DFT results

formula  space group  system  theory  remark  result  lab value
CaH4O2BrCl  Cm  on the lattice of SrH4O2BrCl  r2SCAN meta-GGA  without LO-TO splitting  highest optical phonon frequency at Γ 3676 cm⁻¹  -
famatinite Cu3SbS4  I-42m  +2.4% biaxial strain in the (100) plane, other dimensions held  r2SCAN meta-GGA  -  calculated E_g 0.00 eV  unstrained Cu3SbS4 (famatinite, I-42m): band gap = 0.74 eV (298 K)
cubic PbTiO3  Pm-3m  -  r2SCAN meta-GGA  -  calculated density 8.259 g/cm3; average nearest-neighbour interatomic distance 2.131 Å; lattice parameter along the a axis 3.935 Å; average Ti-site bond length (6 nearest neighbors) 1.968 Å  a = 3.961 Å (cubic perovskite); PbTiO3 (P4mm): density = 7.78 g/cm³ (ceramic)
TlInCd2F4Cl2  I4mm, #107  under an applied pressure of 2 GPa  r2SCAN meta-GGA  -  calculated E_g 1.83 eV  -
CsZnSbCl6  P312, #149  -  HSE06+BSE  -  binding energy of the first direct exciton 0.969 eV; optical gap (lowest bright exciton) 3.348 eV; refractive index at λ = 589 nm from the Bethe–Salpeter equation 2.075  -
Ca2V2O7  C2/m  -  PET-OMAD-S (machine-learned potential)  -  Voigt–Reuss–Hill shear modulus 28.95 GPa; E_VRH 77.00 GPa; Poisson's ratio (Voigt–Reuss–Hill average) 0.330; isotropic aggregate V_P 6.111 km/s; transverse elastic wave velocity in the polycrystal 3.081 km/s; θ_D^el 421.3 K  -
Nb2Mo2CN2  Imm2, #44  -  HSE03  -  volume 11.3 Å³ per atom  -
Ga2AlB2N5  Imm2  at 2 GPa  HISS  -  calculated E_g 4.94 eV  -
ordered Sn0.25Si0.75  Cm, #8  biaxially strained by +3% in the (001) plane, cell otherwise fixed  r2SCAN meta-GGA  without LO-TO splitting  highest optical phonon frequency at Γ 453 cm⁻¹  -
ordered LuCl1.5I1.5  P-6, #174  -  r2SCAN meta-GGA  doubtful  m_e* 0.79 mₑ  -
CuInSn  F-43m, #216  -  DFT-LDA  -  frequency of the lowest Γ-point optical mode (negative values denote imaginary frequencies) 125.9 cm⁻¹  -
CaCuAl  P4/nmm  on the lattice of CaPtAl  HSE06 hybrid DFT  -  calculated E_g 0.00 eV  -
Na3SbS4  I-43m, #217  -  HSE06 hybrid DFT  -  volume 23.3 Å³ per atom  Na3SbS4 (P-421c): volume = 23.39 Å³/atom (diffraction)
ordered In0.2Ga0.2Al0.6Sb  Imm2, #44  -  r2SCAN meta-GGA  -  volume 30.5 Å³ per atom  -
BeZnSn2As4  I-42m, #121  -  PBEsol+D3(BJ)  doubtful: the gap is so narrow that the bands may be crossed or inverted  calculated E_g 0.10 eV  -
ordered In0.25Al0.75P0.5Sb0.5  R3m, #160  biaxial ε_∥ = +0.5%, (0001) plane  r2SCAN0  -  calculated E_g 2.07 eV  -
ordered Ga0.8Al0.2As  I-4, #82  -  HSE06 hybrid DFT  -  calculated E_g (direct) 1.600 eV  Ga0.8Al0.2As (alloy, F-43m): band gap = 1.7 eV (film, host layers of quantum well solar cell)
LiScSe2  P-3m1, #164  -  rSCAN  -  directional harmonic mean hole mass ⟨1/m_h*⟩⁻¹ 0.391 mₑ  -
Cs2PtC2  P-3m1  -  HSE06 hybrid DFT  -  ΔH_f -0.14 eV/atom  -
Y3ScO6  R-3, #148  [11-20] axis strained uniaxially by +1%  r2SCAN meta-GGA  -  volume 14.2 Å³ per atom  -
BaAl2TiO6  R-3, #148  -  mTASK  -  m_e* 2.84 mₑ  -
ordered Cs0.2Rb0.8Cl  Immm, #71  -  TASK  -  calculated E_g 8.27 eV  -
BaMg4Sn2Si  P4/mmm, #123  -  PET-MAD-S 1.6 (machine-learned potential)  without LO-TO splitting  highest optical phonon frequency at Γ 290 cm⁻¹  -
BaCa2I2Br4  C2, #5  -  r2SCAN+D4  -  calculated E_g 4.84 eV  -